Calculated properties

Al2BGa2N5 (space group Imm2) by MACE-MPA-0 (machine-learned potential) -> shear modulus (Hill average) 96.19 GPa, Young's modulus (Hill average) 249.3 GPa, Poisson's ratio (Hill average) 0.296, Vickers hardness (empirical estimate) 14.53 GPa, longitudinal speed of sound in a polycrystal 8.524 km/s, transverse speed of sound in a polycrystal 4.590 km/s
Eu4PdPt (space group C2/m) by PET-OMat-S (machine-learned potential) -> shear modulus (Hill average) 8.51 GPa, Young's modulus (Hill average) 22.12 GPa, Poisson's ratio (Hill average) 0.300, longitudinal speed of sound in a polycrystal 2.037 km/s, transverse speed of sound in a polycrystal 1.089 km/s, elastic Debye temperature 110.6 K
AgAlTe2 (space group I-42d), +1.6% biaxial strain in the (110) plane by HISS+SOC -> calculated band gap 2.15 eV [experiment: unstrained AgAlTe2 (chalcopyrite, I-42d): band gap 2.27 eV (direct)]
K2PbZrTe4 (space group P2/m) by DFT-HSE06 (remark: doubtful) -> mean electron mass 0.50 electron masses
ZrTiMoPd (space group F-43m) by PET-MAD-S 1.6 (machine-learned potential) (remark: without LO-TO splitting) -> top optical phonon 228 cm⁻¹
L12 TiIr3 (space group Pm-3m), -1% biaxial strain in the (111) plane by DFT-r2SCAN -> lowest optical phonon at the zone centre (negative if imaginary) 133.3 cm⁻¹
HfPt4Se9Te (space group P3m1) by r²SCAN+rVV10 -> energy of formation -0.60 eV per atom
trifluorophosphine sulfide (space group Pmn21), at p = 1 GPa by PBEsol+D3 (remark: without LO-TO splitting) -> top optical phonon 919 cm⁻¹
ordered Na1.5Rb0.5AgBi (space group Pm) by DFT-r2SCAN (remark: without LO-TO splitting) -> top optical phonon 174 cm⁻¹
C3Ta2TiW (space group R3m) by OFR2 (remark: doubtful: it includes the strain energy of another functional's geometry) -> energy of formation -0.60 eV per atom
CaLu2SnO6 (space group R3) by DFT-PBEsol -> shear modulus (Hill average) 64.50 GPa, Young's modulus (Hill average) 168.5 GPa, elastic constant C11 256.5 GPa, elastic constant C12 127.1 GPa, elastic constant C13 93.30 GPa
LaMn2O6 (space group P-31m) by DFT-r2SCAN -> transverse speed of sound in a polycrystal 3.067 km/s, elastic Debye temperature 447.6 K
silicon monotelluride (space group Cmc21) by HSE06+D3(BJ) -> calculated smallest direct gap 1.274 eV
stannite-type CuInMn2Se4 (space group I-42m), ε_biax = -0.75% in the (001) plane by PBEsol+DMFT -> largest lasting moment of a d shell in the paramagnet 4.807 μB, largest instantaneous moment of a d shell 4.827 μB
B4Pt3Rh (space group C222) by DFT-PBEsol (remark: doubtful: it relaxed to a cell whose proportions differ from the given one's by over 8%) -> density of states within about 0.4 eV of the Fermi level 0.254 states/eV per atom, highest zone-centre vibration of the computed cell 896.9 cm⁻¹, energy of mixing from PtB and RhB in the I4/mmm structure -12.59 meV/atom
Cl5Cs2Ga (space group I4mm) by DFT-PBEsol -> static permittivity 5.7
AgGaZr (space group I4mm) by DFT-r2SCAN -> density of states within about 0.2 eV of the Fermi level 0.373 states/eV per atom, mean Fermi velocity 5.551 10⁵ m/s, Drude plasma energy (mean over directions) 4.334 eV, Drude plasma energy (in the basal plane) 4.636 eV, Drude plasma energy (along c) 3.655 eV, resistivity times mean free path, ρλ (mean over directions) 16.38 10⁻¹⁶ Ω m²
CsAuZnTeSe (space group C2/m) by DFT-PBEsol -> volume 31.0 Å³ per atom
ordered MgAs0.5P3.5 (space group P1) by DFT-PBEsol -> energy of formation -0.30 eV per atom
InB4As2P3 (space group R3m) by DFT-PBEsol -> lowest optical phonon at the zone centre (negative if imaginary) 25.19 cm⁻¹
B2Co3Fe (space group Fmm2) by DFT-PBEsol -> bulk modulus 274 GPa
AuBa2O6Sc (space group Fm-3m) by HSE06+BSE -> binding energy of the lowest direct exciton 0.858 eV
YPd6Si (space group P4/mmm) by MACE-MPA-0 (machine-learned potential) -> energy of formation -0.64 eV per atom
germanium disulphide (space group Fdd2), shear strain of +4.5% between the [001] and [010] directions by DFT-r2SCAN -> static permittivity 6.2
methane (space group C2/c), at p = 4 GPa by r²SCAN+D3(BJ) -> volume 6.3 Å³ per atom
D019 Fe3Sn, -0.5% [1-100] uniaxial strain by DFT-PBEsol -> density of states within about 0.2 eV of the Fermi level 0.639 states/eV per atom, spin polarisation near the Fermi level -9.24 %, largest spin moment on one atom 2.241 μB, energy relative to the unstrained cell 0.134 meV/atom, uniaxial stress, positive in tension -0.775 GPa [experiment: unstrained Fe3Sn (D0_19, P63/mmc): ordered moment 2.27 μB (for Fe, 77 K)]
Br6PbSnTl2 (space group R3) by MS0 -> hole mass (harmonic mean over directions) 0.369 m_e
CdZn3Se3Te (space group Pmm2), +2.4% uniaxial strain along [010] by DFT (LDA) -> volume 24.7 Å³ per atom
tetragonal SiS2 (space group I-42d) by DFT-HSE06 -> calculated band gap 4.22 eV
gamma-titanium monoaluminide, -3% [001] uniaxial strain by optB88-vdW -> lowest optical phonon at the zone centre (negative if imaginary) 266.7 cm⁻¹
tin(IV) oxide (space group Pbca), +1.5% (001) biaxial strain, out-of-plane dimension fixed by SevenNet-l3i5 (machine-learned potential) (remark: without LO-TO splitting) -> top optical phonon 628 cm⁻¹ [experiment: unstrained SnO2 (rutile, P42/mnm): highest zone-centre phonon 776 cm⁻¹ (B2g Raman)]
BeO (space group P42/mnm), +2% uniaxial strain along [110] by GLLB-SC -> calculated smallest direct gap 10.88 eV [experiment: unstrained BeO (wurtzite, P63mc): band gap 10.6 eV]